Computed values

* Os (space group P63/mmc): revPBE+D3 lattice constant a 2.728 Å, lattice constant c 4.312 Å [expt.: a = 2.73, c = 4.31 Å (hcp, 298 K)]
* K2WO4 (potassium wolframate) (space group #12): BEEF-vdW volume 19.8 Å³ per atom [expt.: volume = 18.36 Å³/atom (diffraction)]
* 2-MnP4 (space group P-1): B3LYP calculated band gap 1.95 eV [expt.: MnP4 (monoclinic 8-layer (8L), C2/c): band gap = 0.28 eV (single crystal, thermal gap, twice the resistivity activation energy, resistivity vs temperature)]
* spherocobaltite (cobalt(II) carbonate): BLYP lattice constant a 4.737 Å, lattice constant c 15.295 Å [expt.: a = 4.662, c = 14.955 Å (powder, X-ray diffraction)]
* FeSi-type osmium monosilicide (space group #198): OFR2 energy of formation -0.31 eV per atom [expt.: formation enthalpy = -65.2 kJ/mol, or -0.338 eV/atom (298 K)]
* chalcopyrite manganese germanium diphosphide: BEEF-vdW lattice constant a 5.605 Å, lattice constant c 10.681 Å
* alpha-Zr (space group P63/mmc), on the r2SCAN structure: RPA bulk modulus 98 GPa [expt.: bulk modulus = 92 GPa (hcp (alpha), 300 K, XRD P-V-T data)]
* antifluorite K2O (space group Fm-3m): vdW-DF3-opt2 lattice constant a 6.353 Å [expt.: a = 6.449 Å (antifluorite)]
* tetragonal barium tungstate: DFT-PBE energy of formation -2.68 eV per atom [expt.: formation enthalpy = -402 kcal/mol (298 K)]
* Co2SiO4 (space group Pnma): r2SCANh lattice constant a 10.224 Å, lattice constant b 5.983 Å, lattice constant c 4.774 Å [expt.: a = 10.284 Å (powder XRD with Si standard, on the paper's own axes)]
* EuBiW2O9 (space group #62): RPBE energy of formation -2.05 eV per atom
* CsTmCdTe3 (space group #63): BLYP energy of formation -1.13 eV per atom
* marcasite ruthenium diphosphide: BLYP calculated band gap 0.47 eV [expt.: optical gap = 0.8 eV (300 K, direct)]
* lithium calcium hexafluoroaluminate (LiCAF): PBE+D3 calculated band gap 7.83 eV [expt.: optical gap = 10.7 eV (optical absorption edge)]
* monoclinic gallium(II) telluride: B3LYP (remark: it relaxed far from the starting structure) lattice constant a 24.414 Å, lattice constant b 4.187 Å, lattice constant c 13.448 Å, cell angle β 123.71 degrees [expt.: a = 17.404, b = 4.077, c = 10.456 Å (on the paper's own axes)]
* L12 YPt3: LAK volume 18.1 Å³ per atom [expt.: volume = 16.93 Å³/atom (diffraction)]